DFT results

## B2 Se1 Sn1 V4 (P-6m2, No. 187), on the lattice of V4SnC2Se
PBEsol results
basal-plane ρe-ph at 300 K: 22.21 micro-ohm cm
phonon-limited resistivity along the c axis at 300 K: 39.89 micro-ohm cm
electron-phonon coupling constant λ: 0.347
average distance an electron travels between collisions at 300 K: 6.016 nm

## gallium tin oxide GaSnO2 (R-3m, No. 166)
r2SCAN results
basal-plane ρe-ph at 300 K: 5.336 micro-ohm cm
phonon-limited resistivity along the c axis at 300 K: 107.9 micro-ohm cm
electron-phonon coupling constant λ: 0.357
average distance an electron travels between collisions at 300 K: 21.95 nm

## intermetallic Rh5Ir (P4/mmm, No. 123)
PBEsol results
basal-plane ρe-ph at 300 K: 5.045 micro-ohm cm
phonon-limited resistivity along the c axis at 300 K: 5.621 micro-ohm cm
electron-phonon coupling constant λ: 0.375
average distance an electron travels between collisions at 300 K: 7.662 nm

## titanium nitride, +1.5% biaxial strain in the (001) plane
r2SCAN results
basal-plane ρe-ph at 300 K: 21.52 micro-ohm cm
phonon-limited resistivity along the c axis at 300 K: 16.25 micro-ohm cm
electron-phonon coupling constant λ: 0.841
average distance an electron travels between collisions at 300 K: 3.282 nm
lab value: unstrained TiN (Fm-3m): resistivity 25 μΩ cm (bulk); unstrained TiN (fcc, Fm-3m): resistivity 21.7 μΩ cm (293 K)

## intermetallic YMo5 (P4/mmm, No. 123), on the lattice of ScMo5
r2SCAN results
basal-plane ρe-ph at 300 K: 10.38 micro-ohm cm
phonon-limited resistivity along the c axis at 300 K: 23.26 micro-ohm cm
electron-phonon coupling constant λ: 0.440
average distance an electron travels between collisions at 300 K: 7.407 nm

## calcium gold copper silicide CaAuCuSi2 (I-4m2, No. 119), on the lattice of CaNiCuSi2
PBEsol results
basal-plane ρe-ph at 300 K: 9.443 micro-ohm cm
phonon-limited resistivity along the c axis at 300 K: 6.421 micro-ohm cm
electron-phonon coupling constant λ: 0.239
average distance an electron travels between collisions at 300 K: 16.66 nm

## Al1 C2 N2 Ti3 (P3m1, No. 156)
r2SCAN results
basal-plane ρe-ph at 300 K: 36.61 micro-ohm cm
phonon-limited resistivity along the c axis at 300 K: 20.36 micro-ohm cm
electron-phonon coupling constant λ: 0.302
average distance an electron travels between collisions at 300 K: 7.187 nm

## intermetallic Mg4AuCu (I422, No. 97)
r2SCAN results
basal-plane ρe-ph at 300 K: 5.502 micro-ohm cm
phonon-limited resistivity along the c axis at 300 K: 6.964 micro-ohm cm
electron-phonon coupling constant λ: 0.261
average distance an electron travels between collisions at 300 K: 20.19 nm

## MoRu3 (P63/mmc)
PBEsol results
basal-plane ρe-ph at 300 K: 25.49 micro-ohm cm
phonon-limited resistivity along the c axis at 300 K: 12.56 micro-ohm cm
electron-phonon coupling constant λ: 0.652
average distance an electron travels between collisions at 300 K: 4.222 nm

## intermetallic Ru5Ni (P-6m2, No. 187), on the lattice of Ru5Pt
r2SCAN results
basal-plane ρe-ph at 300 K: 12.45 micro-ohm cm
phonon-limited resistivity along the c axis at 300 K: 18.62 micro-ohm cm
electron-phonon coupling constant λ: 0.517
average distance an electron travels between collisions at 300 K: 4.724 nm

## strontium platinum magnesium silicide SrPtMg2Si (I4mm, No. 107)
r2SCAN results
basal-plane ρe-ph at 300 K: 26.90 micro-ohm cm
phonon-limited resistivity along the c axis at 300 K: 6.565 micro-ohm cm
electron-phonon coupling constant λ: 0.259
average distance an electron travels between collisions at 300 K: 14.90 nm

## CaNiGeH (P4/nmm)
PBEsol results
basal-plane ρe-ph at 300 K: 16.71 micro-ohm cm
phonon-limited resistivity along the c axis at 300 K: 95.18 micro-ohm cm
electron-phonon coupling constant λ: 0.371
average distance an electron travels between collisions at 300 K: 7.446 nm

## intermetallic ZnPtPd2 (P4/mmm, No. 123)
r2SCAN results
basal-plane ρe-ph at 300 K: 14.37 micro-ohm cm
phonon-limited resistivity along the c axis at 300 K: 12.87 micro-ohm cm
electron-phonon coupling constant λ: 0.472
average distance an electron travels between collisions at 300 K: 6.617 nm

## intermetallic Zr2Mo3Al (R-3m, No. 166)
r2SCAN results
basal-plane ρe-ph at 300 K: 22.19 micro-ohm cm
phonon-limited resistivity along the c axis at 300 K: 38.32 micro-ohm cm
electron-phonon coupling constant λ: 0.547
average distance an electron travels between collisions at 300 K: 4.019 nm

## Mg2TaIn (P4/mmm), on the lattice of Mg2HfIn
r2SCAN results
basal-plane ρe-ph at 300 K: 15.10 micro-ohm cm
phonon-limited resistivity along the c axis at 300 K: 15.45 micro-ohm cm
electron-phonon coupling constant λ: 0.168
average distance an electron travels between collisions at 300 K: 14.84 nm

## intermetallic Pd5Ga (P-62m, No. 189)
r2SCAN results
basal-plane ρe-ph at 300 K: 12.18 micro-ohm cm
phonon-limited resistivity along the c axis at 300 K: 17.77 micro-ohm cm
electron-phonon coupling constant λ: 0.232
average distance an electron travels between collisions at 300 K: 10.91 nm

## intermetallic Sr2CuAg (P4/mmm, No. 123)
r2SCAN results
basal-plane ρe-ph at 300 K: 17.47 micro-ohm cm
phonon-limited resistivity along the c axis at 300 K: 16.68 micro-ohm cm
electron-phonon coupling constant λ: 0.438
average distance an electron travels between collisions at 300 K: 7.181 nm

## HfVW (P3m1), on the lattice of TiVW
PBEsol results
basal-plane ρe-ph at 300 K: 24.91 micro-ohm cm
phonon-limited resistivity along the c axis at 300 K: 19.04 micro-ohm cm
electron-phonon coupling constant λ: 0.759
average distance an electron travels between collisions at 300 K: 3.526 nm

## tantalum aluminum germanide Ta4AlGe (I422, No. 97)
r2SCAN results
basal-plane ρe-ph at 300 K: 85.85 micro-ohm cm
phonon-limited resistivity along the c axis at 300 K: 30.34 micro-ohm cm
electron-phonon coupling constant λ: 0.562
average distance an electron travels between collisions at 300 K: 3.064 nm

## NiCo2SiGe (P-6m2), at 12 GPa
r2SCAN results
basal-plane ρe-ph at 300 K: 12.43 micro-ohm cm
phonon-limited resistivity along the c axis at 300 K: 21.69 micro-ohm cm
electron-phonon coupling constant λ: 0.237
average distance an electron travels between collisions at 300 K: 7.743 nm

## Ti2InC MAX phase
PBEsol results
basal-plane ρe-ph at 300 K: 8.461 micro-ohm cm
phonon-limited resistivity along the c axis at 300 K: 39.90 micro-ohm cm
electron-phonon coupling constant λ: 0.125
average distance an electron travels between collisions at 300 K: 18.56 nm
lab value: resistivity 20 μΩ cm (polycrystal, 295 K), resistivity 20 μΩ cm (300 K)

## Pd2Au2Al (I4/mmm)
r2SCAN results
basal-plane ρe-ph at 300 K: 6.317 micro-ohm cm
phonon-limited resistivity along the c axis at 300 K: 6.907 micro-ohm cm
electron-phonon coupling constant λ: 0.240
average distance an electron travels between collisions at 300 K: 19.98 nm

## delafossite PdCoO2 (R-3m, No. 166), at 2.5 GPa
r2SCAN results
basal-plane ρe-ph at 300 K: 3.000 micro-ohm cm
phonon-limited resistivity along the c axis at 300 K: 968.3 micro-ohm cm
electron-phonon coupling constant λ: 0.058
average distance an electron travels between collisions at 300 K: 52.69 nm
lab value: PdCoO2 (R-3m) at ambient pressure: resistivity 1070 μΩ cm (single crystal, along c, 300 K); PdCoO2 (delafossite, R-3m) at ambient pressure: resistivity 2.6 μΩ cm (in the basal plane, 300 K, transport)

## intermetallic ZrPtNiGa (P-6m2, No. 187)
r2SCAN results
basal-plane ρe-ph at 300 K: 23.56 micro-ohm cm
phonon-limited resistivity along the c axis at 300 K: 50.38 micro-ohm cm
electron-phonon coupling constant λ: 0.442
average distance an electron travels between collisions at 300 K: 5.081 nm